First-principles data

| Crystal | Space group | System | Theory | Remark | Result | expt. |
|---|---|---|---|---|---|---|
| trigonal Pb2TiS6 | P-3m1, No. 164 | (0001) biaxial strain, ε = +1.5% | PBE+D3(BJ) | - | a 3.738 Å; unit-cell edge length c 16.53 Å; theoretical density 5.432 g/cm³; nearest-neighbor distance averaged over all atoms 2.614 Å; distance from lead to the closest atom in its first coordination shell 2.670 Å; largest Pb–ligand distance in the first coordination shell 2.677 Å | - |
| rhombohedral Mn2Ba3O6 | R-3c, No. 167 | - | PBE+U | - | a 10.21 Å; unit-cell edge length c 11.36 Å | - |
| AlB3N4 | Pmm2 | at 8 GPa | PBE+D3(BJ) | - | a 2.618 Å; cell length b 5.642 Å; unit-cell edge length c 4.681 Å; theoretical density 2.772 g/cm³; nearest-neighbor distance averaged over all atoms 1.490 Å; distance from aluminum to the closest atom in its first coordination shell 1.653 Å | - |
| tetragonal Ni3Co4Fe7 | P4/mmm, No. 123 | -2.25% uniaxial strain parallel to [001] | GGA-PBEsol | - | a 2.882 Å; unit-cell edge length c 18.48 Å; theoretical density 8.687 g/cm³; nearest-neighbor distance averaged over all atoms 2.426 Å; distance from nickel to the closest atom in its first coordination shell 2.426 Å; largest Ni–ligand distance in the first coordination shell 2.882 Å | - |
| CaMg2Sb2 | P-3m1 | +0.75% biaxial strain in the (0001) plane | GGA-PBEsol | - | a 4.677 Å; unit-cell edge length c 7.426 Å; theoretical density 3.921 g/cm³; nearest-neighbor distance averaged over all atoms 2.934 Å; distance from magnesium to the closest atom in its first coordination shell 2.857 Å; largest Mg–ligand distance in the first coordination shell 2.909 Å | unstrained CaMg2Sb2 (Al2CaSi2 type, P-3m1): density 3.95 g/cm³ (direct density measurement); unstrained CaMg2Sb2 (P-3m1): a = 4.649, c = 7.561 Å (polycrystal, powder X-ray diffraction) |
| tetragonal SnInAg6 | P4/mmm, No. 123 | - | GGA-PBE | - | a 4.245 Å; unit-cell edge length c 8.528 Å; theoretical density 9.519 g/cm³; nearest-neighbor distance averaged over all atoms 2.996 Å; distance from indium to the closest atom in its first coordination shell 2.994 Å; largest In–ligand distance in the first coordination shell 3.001 Å | - |
| monoclinic ordered In0.6Ga0.4Sb | Cm, No. 8 | +2.4% uniaxial strain parallel to [100] | r²SCAN | - | a 15.32 Å; cell length b 4.503 Å; unit-cell edge length c 11.10 Å; theoretical density 5.489 g/cm³; nearest-neighbor distance averaged over all atoms 2.741 Å; distance from gallium to the closest atom in its first coordination shell 2.673 Å | - |
| cubic AlN | F-43m, No. 216 | +1.6% uniaxial strain parallel to [111] | GGA-PBEsol | - | a 4.394 Å; theoretical density 3.209 g/cm³; nearest-neighbor distance averaged over all atoms 1.899 Å; distance from nitrogen to the closest atom in its first coordination shell 1.899 Å; largest N–ligand distance in the first coordination shell 1.914 Å; average transverse strain -0.234 % | unstrained AlN (wurtzite, P63mc): density 3.26 g/cm³ (300 K); unstrained AlN (zincblende, F-43m): a = 4.38 Å (298 K) |
| low cristobalite (SiO2) | - | +2% uniaxial strain parallel to [001] | GGA-PBEsol | doubtful | a 5.063 Å; unit-cell edge length c 7.178 Å | unstrained SiO2 (low-cristobalite, P41212): a = 4.979, c = 6.95 Å |
| orthorhombic Cu7Ag2NiPt2 | Pmm2, No. 25 | - | LDA | - | a 3.647 Å; cell length b 3.686 Å; unit-cell edge length c 11.06 Å; theoretical density 12.39 g/cm³; nearest-neighbor distance averaged over all atoms 2.555 Å; distance from platinum to the closest atom in its first coordination shell 2.546 Å | - |
| LaCo2BP | Cmcm | - | GGA-PBE | - | a 3.956 Å; cell length b 10.65 Å; unit-cell edge length c 6.771 Å | - |
| hexagonal Ga2Sr | P6/mmm, No. 191 | +1.6% uniaxial strain parallel to [1-100] | GGA-PBEsol | - | a 4.364 Å; unit-cell edge length c 4.693 Å; theoretical density 4.918 g/cm³; nearest-neighbor distance averaged over all atoms 2.809 Å; distance from gallium to the closest atom in its first coordination shell 2.502 Å; largest Ga–ligand distance in the first coordination shell 2.519 Å | unstrained Ga2Sr (AlB2 type, P6/mmm): a = 4.344, c = 4.732 Å |
| orthorhombic CoRuMoNb | Pmmm, No. 47 | (100) biaxial strain, ε = +1% | GGA-PBEsol | - | a 3.651 Å; cell length b 3.895 Å; unit-cell edge length c 3.957 Å; theoretical density 10.29 g/cm³; nearest-neighbor distance averaged over all atoms 2.670 Å; distance from cobalt to the closest atom in its first coordination shell 2.670 Å | - |
| hexagonal Rh3W | P6_3/mmc, No. 194 | (0001) biaxial strain, ε = -1% | GGA-PBE | - | a 5.450 Å; unit-cell edge length c 4.406 Å; theoretical density 14.44 g/cm³; nearest-neighbor distance averaged over all atoms 2.707 Å; distance from tungsten to the closest atom in its first coordination shell 2.707 Å; largest W–ligand distance in the first coordination shell 2.725 Å | Rh3W (ε', D019 Ni3Sn-type, P63/mmc): a = 5.453, c = 4.35 Å |
| rhombohedral ordered AlP0.875As0.125 | R3m, No. 160 | - | GGA-PBE | - | a 3.912 Å; unit-cell edge length c 76.69 Å; theoretical density 2.487 g/cm³; nearest-neighbor distance averaged over all atoms 2.388 Å | - |
| Y2Al5In | I4/mmm | - | GGA-PBE | - | a 6.147 Å; unit-cell edge length c 8.590 Å; theoretical density 4.375 g/cm³; nearest-neighbor distance averaged over all atoms 3.055 Å | - |
| Mg2Zn2S3Se | P3m1 | -1.6% biaxial strain in the (0001) plane | GGA-PBEsol | - | a 3.881 Å; unit-cell edge length c 13.03 Å; theoretical density 3.465 g/cm³; nearest-neighbor distance averaged over all atoms 2.371 Å; distance from sulfur to the closest atom in its first coordination shell 2.310 Å; largest S–ligand distance in the first coordination shell 2.452 Å | - |
| orthorhombic VPbOF4 | Fdd2, No. 43 | - | PBE+U | - | a 8.373 Å; cell length b 27.29 Å; unit-cell edge length c 7.422 Å | - |
| trigonal MgPbLi2P2O8 | P-3, No. 147 | +0.8% uniaxial strain parallel to [11-20] | GGA-PBE | - | a 5.059 Å; unit-cell edge length c 7.049 Å; theoretical density 4.603 g/cm³; nearest-neighbor distance averaged over all atoms 1.744 Å; distance from magnesium to the closest atom in its first coordination shell 2.114 Å; largest Mg–ligand distance in the first coordination shell 2.132 Å | - |
| Fe7CoPdNi5 | P4mm | -1.5% biaxial strain in the (001) plane | GGA-PBEsol | - | a 2.477 Å; unit-cell edge length c 25.07 Å; theoretical density 9.174 g/cm³; nearest-neighbor distance averaged over all atoms 2.475 Å; distance from cobalt to the closest atom in its first coordination shell 2.467 Å; largest Co–ligand distance in the first coordination shell 2.477 Å | - |
| WC | P63mc | +1% biaxial strain in the (0001) plane | r²SCAN | - | a 3.191 Å; unit-cell edge length c 11.62 Å; theoretical density 12.70 g/cm³; nearest-neighbor distance averaged over all atoms 2.003 Å; distance from carbon to the closest atom in its first coordination shell 1.992 Å; largest C–ligand distance in the first coordination shell 2.061 Å | unstrained WC (α, hexagonal, P-6m2): density 15.7 g/cm³ (293 K) |
| orthorhombic NiGe | - | - | GGA-PBE | - | a 5.398 Å; cell length b 3.484 Å; unit-cell edge length c 5.846 Å; theoretical density 7.935 g/cm³; nearest-neighbor distance averaged over all atoms 2.355 Å; distance from nickel to the closest atom in its first coordination shell 2.355 Å | a = 5.381, b = 3.428, c = 5.811 Å (on the paper's own axes) |
| rock-salt RbCl | - | pressurized to 1.5 GPa | r²SCAN | - | a 6.451 Å; theoretical density 2.991 g/cm³; nearest-neighbor distance averaged over all atoms 3.226 Å; distance from chlorine to the closest atom in its first coordination shell 3.226 Å; largest Cl–ligand distance in the first coordination shell 3.226 Å; relative volume change -7.082 % | RbCl (Fm-3m) at ambient pressure: a = 6.54 Å; RbCl (NaCl type, Fm-3m) at ambient pressure: density 2.76 g/cm³ |
| trigonal ScGe2SbSe5 | P3m1, No. 156 | +1.5% uniaxial strain parallel to [1-100] | rev-vdW-DF2 | - | a 4.002 Å; unit-cell edge length c 15.92 Å; theoretical density 5.367 g/cm³; nearest-neighbor distance averaged over all atoms 2.726 Å; distance from germanium to the closest atom in its first coordination shell 2.721 Å; largest Ge–ligand distance in the first coordination shell 2.954 Å | - |
| trigonal MoWS3Se | P3m1, No. 156 | - | r2SCAN+D3(BJ) | - | a 3.201 Å; unit-cell edge length c 12.52 Å; theoretical density 6.800 g/cm³; nearest-neighbor distance averaged over all atoms 2.425 Å | - |
| tetragonal TaScO4 | I4_1/a, No. 88 | - | r²SCAN | - | a 5.007 Å; unit-cell edge length c 10.48 Å; theoretical density 7.324 g/cm³; nearest-neighbor distance averaged over all atoms 1.942 Å; distance from oxygen to the closest atom in its first coordination shell 1.897 Å; largest O–ligand distance in the first coordination shell 1.897 Å | - |
| cubic In2ZnS4 | Fd-3m, No. 227 | -0.8% uniaxial strain parallel to [111] | LDA | - | a 10.48 Å; theoretical density 4.882 g/cm³; nearest-neighbor distance averaged over all atoms 2.404 Å; distance from sulfur to the closest atom in its first coordination shell 2.326 Å; largest S–ligand distance in the first coordination shell 2.585 Å; average transverse strain 0.222 % | In2ZnS4 (spinel, Fd-3m): density 4.74 g/cm³ (prepared at 40 kbar and 670 K, quenched); unstrained In2ZnS4 (Fd-3m): a = 10.622 Å |
| monoclinic WCa2N2 | C2/m, No. 12 | (100) biaxial strain, ε = +1.5% | GGA-PBE | - | a 11.05 Å; cell length b 5.246 Å; unit-cell edge length c 6.710 Å; theoretical density 5.630 g/cm³; nearest-neighbor distance averaged over all atoms 2.129 Å; distance from calcium to the closest atom in its first coordination shell 2.396 Å | - |
| TiNiCu2Al8 | P422 | +2.4% biaxial strain in the (110) plane | GGA-PBEsol | - | a 6.055 Å; unit-cell edge length c 5.063 Å; theoretical density 4.026 g/cm³; nearest-neighbor distance averaged over all atoms 2.532 Å; distance from copper to the closest atom in its first coordination shell 2.496 Å; largest Cu–ligand distance in the first coordination shell 2.631 Å | - |
| orthorhombic PdPtFeMn | Pmmm, No. 47 | pressurized to 5 GPa | GGA-PBEsol | - | a 3.643 Å; cell length b 3.797 Å; unit-cell edge length c 3.812 Å; theoretical density 12.98 g/cm³; nearest-neighbor distance averaged over all atoms 2.631 Å; distance from iron to the closest atom in its first coordination shell 2.631 Å | - |
| orthorhombic Sn2Cu2AuAg3 | Amm2, No. 38 | (001) biaxial strain, ε = -0.75% | GGA-PBEsol | - | a 4.562 Å; cell length b 5.874 Å; unit-cell edge length c 10.06 Å; theoretical density 10.91 g/cm³; nearest-neighbor distance averaged over all atoms 2.770 Å; distance from copper to the closest atom in its first coordination shell 2.656 Å | - |
| rhombohedral NiPtK4 | R-3m, No. 166 | - | GGA-PBEsol | - | a 5.326 Å; unit-cell edge length c 26.34 Å; theoretical density 3.159 g/cm³; nearest-neighbor distance averaged over all atoms 3.235 Å; distance from nickel to the closest atom in its first coordination shell 3.292 Å; largest Ni–ligand distance in the first coordination shell 3.365 Å | - |